Simulation summary

r²SCAN gives ordered Ba$_{0.5}$Ca$_{0.5}$Ga$_{2}$O$_{4}$ (Imm2) (at 5 GPa) (remark: without LO-TO splitting) a top optical phonon of 802 cm-1.

LDA gives NiAs-type AlAs (P63/mmc) (+2% uniaxial strain along [0001], other dimensions held) (remark: without LO-TO splitting) a top optical phonon of 360 cm-1. As measured, unstrained AlAs (zinc blende, F-43m) has a highest zone-centre phonon of 363 cm⁻¹ (Raman).

PBEsol gives Cd1 Ga4 O10 Pb3 (P1) (remark: without LO-TO splitting) a top optical phonon of 709 cm-1.

SevenNet-0 (machine-learned potential) predicts that Ag1 Ga1 Hf1 (P$\bar{6}$m2) (remark: without LO-TO splitting) has a top optical phonon of 191 cm-1.